Computed values

HSE06 hybrid DFT run on orthorhombic CoCrNb in Imma, at 6 GPa finished: lowest optical phonon at the zone centre (negative if imaginary) = -124.7 cm⁻¹
HSE06+BSE run on MgCaO2 in R-3m, -2.4% biaxial strain in the (0001) plane finished: refractive index at 589 nm with excitons = 1.955
PET-OMat-S (machine-learned potential) run on orthorhombic Ni2SrSi2N in Fmmm finished: volume = 14.7 Å³/atom
MACE-MPA-0 (machine-learned potential) run on tetragonal AuAg2 in I4/mmm, (001)-plane biaxial strain: +3% (remark: without LO-TO splitting) finished: highest zone-center phonon frequency = 135 cm-1
DFT (PBEsol) run on rhombohedral ordered BiTe0.5S0.5 in R3m (remark: without LO-TO splitting) finished: highest zone-center phonon frequency = 154 cm-1
DFT (PBEsol) run on orthorhombic WSnCu6Se4S4 in Imm2, (010)-plane biaxial strain: +0.8% finished: lowest optical phonon at the zone centre (negative if imaginary) = 47.34 cm⁻¹
r2SCAN meta-GGA run on MnGaSn in I4mm, +1.5% biaxial strain in the (001) plane finished: lattice constant a = 3.575 Å, lattice constant c = 8.823 Å, density = 7.166 g/cm³, mean distance to the nearest neighbour = 2.852 Å, shortest distance from Ga to its first shell of neighbours = 2.848 Å, longest distance from Ga to its first shell of neighbours = 2.973 Å
DFT (PBEsol) run on wurtzite carborundum finished: calculated band gap = 2.12 eV; vs lab value: band gap = 3.3 eV (2H)
r2SCAN meta-GGA run on tetragonal Pt2Ta in I4/mmm finished: lowest optical phonon at the zone centre (negative if imaginary) = 108.4 cm⁻¹
r2SCAN0 run on monoclinic PbTl2HgCl4 in C2/m, -3% (100) biaxial strain, out-of-plane dimension fixed finished: calculated smallest direct gap = 3.869 eV
HSE06 hybrid DFT run on NbAuB in P-62m, on the lattice of NbNiB finished: density of states within about 0.2 eV of the Fermi level = 0.308 states/eV per atom
PET-OMAD-S (machine-learned potential) run on rhombohedral AlZn2Ca in R-3m finished: elastic constant C44 = 23.25 GPa, Poisson's ratio (Hill average) = 0.239, longitudinal speed of sound in a polycrystal = 4.734 km/s, transverse speed of sound in a polycrystal = 2.772 km/s, elastic Debye temperature = 335.8 K
HSE12s run on cubic GaCuPtMg in F-43m finished: volume = 14.7 Å³/atom
DFT-LDA run on rhombohedral HfBi2CaO6 in R3 finished: calculated band gap = 3.21 eV
WC run on Zr3In in Pmmm finished: density of states within about 0.2 eV of the Fermi level = 1.167 states/eV per atom
MN15-L run on ThCr2Si2-type Co2LaP2, at 2 GPa finished: density of states within about 0.2 eV of the Fermi level = 0.452 states/eV per atom, spin polarisation near the Fermi level = 8.07 %, largest spin moment on one atom = 1.010 μB; vs lab value: Co2LaP2 (tetragonal ThCr2Si2-type, I4/mmm) at ambient pressure: ordered moment = 0.44 μB (for Co, neutron powder diffraction)
r2SCAN meta-GGA run on zinc-blende gallium mononitride, (110)-plane biaxial strain: +1.2% finished: energy relative to the unstrained cell = 4.303 meV/atom, mean in-plane stress, positive in tension = 4.985 GPa
r2SCAN meta-GGA run on tetragonal InLaY2O in P4/mmm, at the lattice parameters of Y2ScInO finished: resistivity from phonons at 300 K (in the basal plane) = 27.76 μΩ cm, electron-phonon coupling constant λ = 0.438, electrons' mean free path at 300 K = 5.590 nm
DFT (PBEsol) run on Sc3GaSe4Te2 in C2 finished: volume = 25.7 Å³/atom
PET-OMat-S+D3(BJ) (machine-learned potential) run on cubic MgTe (magnesium telluride) in Fm-3m, (111)-plane biaxial strain: +4.5% finished: energy relative to the unstrained cell = 31.77 meV/atom, mean in-plane stress, positive in tension = 4.084 GPa
HSE06 hybrid DFT run on Heusler MnCo2Sb in Fm-3m, at 6 GPa finished: calculated band gap = 0.00 eV
r2SCAN meta-GGA run on rhombohedral Ti2ScNaO6 in R3 finished: mean electronic relative permittivity = 5.134, long-wavelength refractive index (mean over directions) = 2.266, birefringence (extraordinary less ordinary index) = -0.140
r2SCAN meta-GGA run on monoclinic CoRu2 in C2/c finished: volume = 12.6 Å³/atom
HSE06 hybrid DFT run on AlB2-type niobium diboride in P6/mmm, +3.6% shear, axes [11-20] and [0001] (remark: without LO-TO splitting) finished: highest zone-center phonon frequency = 824 cm-1